{"formula": "gray tin (Sn)", "case": "at 0.5 gigapascals", "xc": "r²SCAN+rVV10", "cell volume per atom [Å³/atom]": 34.5, "measured": "Sn (Fd-3m) at ambient pressure: volume = 34.19 Å³/atom (diffraction)"}
{"formula": "FeSi-type AlPd", "xc": "SevenNet-l3i5 (machine-learned potential)", "cell volume per atom [Å³/atom]": 14.8}
{"formula": "K4ZnAsP", "sg": "R3m", "xc": "PET-OMAD-S (machine-learned potential)", "cell volume per atom [Å³/atom]": 34.3}
{"formula": "hexagonal CdS", "xc": "PBEsol", "cell volume per atom [Å³/atom]": 24.8, "measured": "volume = 25.12 Å³/atom (diffraction)"}